DFT results

| crystal | space group | expt. | theory | bulk modulus [GPa] |
|---|---|---|---|---|
| orthorhombic FeCo3Ge | Cmcm, #63 | - | DFT-r2SCAN | 189 |
| tetragonal CuAu6Zn2 | P4_2/mnm, #136 | - | DFT-r2SCAN | 146 |
| orthorhombic Y5Ga2Sb2 | Cmce, #64 | - | r2SCAN+rVV10 | 68 |
| Sr3Al2P4 | C2/c | - | DFT-r2SCAN | 56 |
| monoclinic SrPbO2 | P2_1/c, #14 | - | DFT-r2SCAN | 58 |
| orthorhombic K2MgS2 | Ibam, #72 | - | DFT-r2SCAN | 27 |
| cubic Sc3TiN4 | Pm-3m, #221 | - | DFT-r2SCAN | 232 |
| orthorhombic Y2Ge | Cmcm, #63 | - | DFT-r2SCAN | 63 |
| orthorhombic SrCuScTe3 | Cmcm, #63 | - | r2SCAN+rVV10 | 47 |
| orthorhombic Er2PtAu | Pmc2_1, #26 | - | DFT-r2SCAN | 108 |
| trigonal YTa2Ru3 | P-3m1, #164 | - | DFT-r2SCAN | 188 |
| tetragonal BiGa2S4 | P4/nnc, #126 | - | DFT-r2SCAN | 25 |
| Bi3SbS6 | P21/m | - | r2SCAN+rVV10 | 34 |
| rhombohedral lead metagermanate | R-3, #148 | PbGeO3 (Pm-3m): bulk modulus = 196 GPa (powder, Birch-Murnaghan fit to diamond-anvil-cell P-V data) | DFT-r2SCAN | 41 |
| hexagonal Fe6Ge2Si | P-62m, #189 | - | DFT-r2SCAN | 175 |
| tetragonal Hf4NbN5 | I4/m, #87 | - | DFT-r2SCAN | 287 |
| CrVO4 | C2/m | CrVO4 (orthorhombic CrVO4-type (phase III), Cmcm): bulk modulus = 63 GPa (300 K, high-pressure powder XRD) | r2SCAN+U | 160 |
| orthorhombic Nb6Mo5Pt | Immm, #71 | - | DFT-r2SCAN | 228 |
| monoclinic AuAs2 | C2/c, #15 | - | DFT-r2SCAN | 70 |
| trigonal RhPd2Be3 | P-3m1, #164 | - | DFT-r2SCAN | 202 |
| cubic BaSr3O4 | Pm-3m, #221 | - | DFT-r2SCAN | 88 |
| cubic Sc3SnB | Pm-3m, #221 | - | r2SCAN+rVV10 | 90 |
| CeMg2Si2-type BaPd2As2 | - | - | r2SCAN+rVV10 | 62 |
| orthorhombic Ti6Zn5In | Immm, #71 | - | DFT-r2SCAN | 112 |
| tetragonal Sc11Ga10 | I4/mmm, #139 | - | DFT-r2SCAN | 83 |
| tetragonal KAlTe2 | I4/mcm, #140 | - | r2SCAN+rVV10 | 24 |
| Mn6FeRh | P4/mmm | - | DFT-r2SCAN | 118 |
| δ-titanium nitride | - | bulk modulus = 277 GPa | DFT-r2SCAN | 297 |
| hexagonal W2Co3P | P6_3/mmc, #194 | - | DFT-r2SCAN | 322 |
| orthorhombic Ti3Sn7O20 | Cmmm, #65 | - | DFT-r2SCAN | 213 |
| monoclinic Sm2PdGa3 | Cm, #8 | - | DFT-r2SCAN | 85 |
| monoclinic V2O3(OH)2 | C2/m, #12 | - | r2SCAN+rVV10 | 81 |